Calculations on BaIrCl$_6$ in No. 166 with PBEsol (remark: without LO-TO splitting) yield a highest phonon wavenumber at q = 0 (without LO–TO splitting) of 365 1/cm.
With HSE06, we obtain for SrMgAu$_2$Si$_2$ in No. 164 (same cell size and shape as SrMgCu$_2$Si$_2$) (remark: without LO-TO splitting) a highest phonon wavenumber at q = 0 (without LO–TO splitting) of 342 1/cm.
Calculations on Pb$_3$Sn$_2$S$_3$Se$_2$ in No. 160 (at 2 gigapascals) with SevenNet-0 (machine-learned potential) (remark: without LO-TO splitting) yield a highest phonon wavenumber at q = 0 (without LO–TO splitting) of 224 1/cm.
With r2SCAN, we obtain for Cu2ZnCl4 in P-42m (remark: without LO-TO splitting) a highest phonon wavenumber at q = 0 (without LO–TO splitting) of 284 1/cm.
Calculations on TaPd in No. 123 with optB88-vdW (remark: without LO-TO splitting) yield a highest phonon wavenumber at q = 0 (without LO–TO splitting) of 174 1/cm.
With HSEsol, we obtain for Zn$_3$Al in No. 139 (remark: without LO-TO splitting) a highest phonon wavenumber at q = 0 (without LO–TO splitting) of 239 1/cm.
With PBEsol, we obtain for ferroelectric LiNbO3 in R3c (+1.2% shear strain between [0001] and [1-100]) (remark: without LO-TO splitting) a highest phonon wavenumber at q = 0 (without LO–TO splitting) of 876 1/cm. In the lab, unstrained LiNbO3 (R-3) shows a highest zone-centre phonon of 738 cm⁻¹ (powder, Raman scattering).
With PBEsol, we obtain for ordered Ga$_{0.25}$Al$_{0.75}$As$_{0.25}$Sb$_{0.75}$ in No. 38 (at 2 gigapascals) (remark: without LO-TO splitting) a highest phonon wavenumber at q = 0 (without LO–TO splitting) of 356 1/cm.
Calculations on Zr$_5$NbAu$_2$ in No. 115 with PBEsol (remark: without LO-TO splitting) yield a highest phonon wavenumber at q = 0 (without LO–TO splitting) of 258 1/cm.
Calculations on SnGe4Si in Imm2 (at 3 GPa) with PBEsol (remark: without LO-TO splitting) yield a highest phonon wavenumber at q = 0 (without LO–TO splitting) of 380 1/cm.
With HSE06, we obtain for MgHg2Se2Te in Imm2 (remark: without LO-TO splitting) a highest phonon wavenumber at q = 0 (without LO–TO splitting) of 275 1/cm.
Calculations on ordered Ba$_{0.5}$Ca$_{0.5}$AuAs$_{0.75}$P$_{0.25}$ in No. 8 with PBEsol (remark: without LO-TO splitting) yield a highest phonon wavenumber at q = 0 (without LO–TO splitting) of 270 1/cm.
With PBEsol, we obtain for Ta$_2$RuAlN$_2$ in No. 129 (remark: without LO-TO splitting) a highest phonon wavenumber at q = 0 (without LO–TO splitting) of 625 1/cm.
Calculations on BaIrCuZn in No. 160 with r2SCAN (remark: without LO-TO splitting) yield a highest phonon wavenumber at q = 0 (without LO–TO splitting) of 227 1/cm.
With MACE-MPA-0 (machine-learned potential), we obtain for dimanganese nitride in No. 194 (remark: without LO-TO splitting) a highest phonon wavenumber at q = 0 (without LO–TO splitting) of 392 1/cm.
With PBEsol, we obtain for Heusler MnRh$_2$Al (remark: without LO-TO splitting) a highest phonon wavenumber at q = 0 (without LO–TO splitting) of 308 1/cm.
Calculations on Pd$_2$Cu$_2$InSn in No. 107 ((110) biaxial strain, ε$_∥$ = +1.6%, ε$_⊥$ = 0) with r2SCAN (remark: without LO-TO splitting) yield a highest phonon wavenumber at q = 0 (without LO–TO splitting) of 190 1/cm.
Calculations on LiIBr2 in P6_3/mmc with r2SCAN (remark: without LO-TO splitting) yield a highest phonon wavenumber at q = 0 (without LO–TO splitting) of 257 1/cm.
With HSE06, we obtain for Sc3Co2Ga in P4/mmm (-1.2% uniaxial strain along [001]) (remark: without LO-TO splitting) a highest phonon wavenumber at q = 0 (without LO–TO splitting) of 271 1/cm.
Calculations on LaYHgZn in F-43m with PBEsol+SOC (remark: without LO-TO splitting) yield a highest phonon wavenumber at q = 0 (without LO–TO splitting) of 130 1/cm.
Calculations on TaZnGe$_2$ in No. 123 with PET-OMAD-S (machine-learned potential) (remark: without LO-TO splitting) yield a highest phonon wavenumber at q = 0 (without LO–TO splitting) of 225 1/cm.
With optB88-vdW, we obtain for NbIrSi in No. 216 (same cell size and shape as NbIrGe) (remark: without LO-TO splitting) a highest phonon wavenumber at q = 0 (without LO–TO splitting) of 251 1/cm.
With Stillinger-Weber (force field), we obtain for ordered ZnSe$_{0.25}$S$_{0.5}$Te$_{0.25}$ in No. 8 (remark: without LO-TO splitting) a highest phonon wavenumber at q = 0 (without LO–TO splitting) of 431 1/cm.
With PBEsol, we obtain for TaHf2W3 in P4/mmm (remark: without LO-TO splitting) a highest phonon wavenumber at q = 0 (without LO–TO splitting) of 176 1/cm.
Calculations on Au3Ag2 in C2/m (+1.2% biaxial strain in the (001) plane) with PBEsol (remark: without LO-TO splitting) yield a highest phonon wavenumber at q = 0 (without LO–TO splitting) of 155 1/cm.
Calculations on InGa2P2As in Cm with PBEsol (remark: without LO-TO splitting) yield a highest phonon wavenumber at q = 0 (without LO–TO splitting) of 364 1/cm.
Calculations on KGaSn in No. 194 with BEEF-vdW (remark: doubtful: the smearing may have much effect on the result; without LO-TO splitting) yield a highest phonon wavenumber at q = 0 (without LO–TO splitting) of 189 1/cm.
With HISS, we obtain for cubic perovskite strontium ferrate(IV) (uniaxial strain ε = +1.5% along [001]) (remark: without LO-TO splitting) a highest phonon wavenumber at q = 0 (without LO–TO splitting) of 557 1/cm. In the lab, unstrained SrFeO3 (cubic perovskite, Pm-3m) shows a highest zone-centre phonon of 559 cm⁻¹ (300 K, far-infrared ellipsometry).
With PET-MAD-S 1.6 (machine-learned potential), we obtain for CaLaIn4 in Imm2 (remark: without LO-TO splitting) a highest phonon wavenumber at q = 0 (without LO–TO splitting) of 164 1/cm.
With PET-MAD-S 1.6 (machine-learned potential), we obtain for Cu$_3$AsSe$_3$S in No. 160 (at 1 gigapascals) (remark: without LO-TO splitting) a highest phonon wavenumber at q = 0 (without LO–TO splitting) of 301 1/cm.
With PET-OMAD-S (machine-learned potential), we obtain for Nb2W3 in R-3m (remark: without LO-TO splitting) a highest phonon wavenumber at q = 0 (without LO–TO splitting) of 239 1/cm.
Calculations on ScPtNi$_2$ in No. 123 (at 10 gigapascals) with HSE06 (remark: without LO-TO splitting) yield a highest phonon wavenumber at q = 0 (without LO–TO splitting) of 294 1/cm.